DFT results

[PET-MAD-S 1.6 (machine-learned potential)] Ta2VW3 (Cmmm, #65): mean atomic volume = 16 Å³/atom
[PBEsol] Pb2AlNbO6 (P4/mmm, #123): mean atomic volume = 12 Å³/atom
[PET-OMAD-S (machine-learned potential)] CuAu-ordered InGaP2 (P-4m2): mean atomic volume = 23 Å³/atom
[GFN1-xTB (tight binding)] SiC (Imm2): mean atomic volume = 12 Å³/atom [experimental value: SiC (R3m): volume = 10.33 Å³/atom (diffraction)]
[PBE+D3(BJ)] Janus PtSSe (P3m1): mean atomic volume = 18 Å³/atom
[PBEsol] wurtzite CdSe (P63mc): mean atomic volume = 29 Å³/atom [experimental value: volume = 28.05 Å³/atom (diffraction)]
[PBE] ordered Mg0.5Zn0.5GeO3 (R3, #146): mean atomic volume = 10 Å³/atom
[PBE] ZrHf3O8 (C2/m): mean atomic volume = 13 Å³/atom
[PET-MAD-S 1.6 (machine-learned potential)] Ba3GaN3 (P6_3/m, #176): mean atomic volume = 23 Å³/atom
[MACE-MPA-0+D3(BJ) (machine-learned potential)] delafossite CuInO2: mean atomic volume = 14 Å³/atom [experimental value: volume = 13.60 Å³/atom (diffraction)]
[CHGNet 0.3.0 (machine-learned potential)] rock-salt CrN (Fm-3m) (remark: not the ground state): mean atomic volume = 9 Å³/atom [experimental value: volume = 8.92 Å³/atom (diffraction)]
[LDA] ordered Si1.5Sn0.5C (P321, #150): mean atomic volume = 14 Å³/atom
[PBEsol] Fe2O3 (R-3c, #167): mean atomic volume = 8 Å³/atom [experimental value: Fe2O3 (C2/c): volume = 10.07 Å³/atom (293 K, diffraction)]
[PET-OMat-S (machine-learned potential)] ordered Ti0.6Zr0.4N (C2/m, #12): mean atomic volume = 11 Å³/atom
[PBE] Hf3N4 (I-43d, #220): mean atomic volume = 16 Å³/atom
[PET-MAD-S 1.6 (machine-learned potential)] 1H-CaAlSi (P-6m2, #187): mean atomic volume = 22 Å³/atom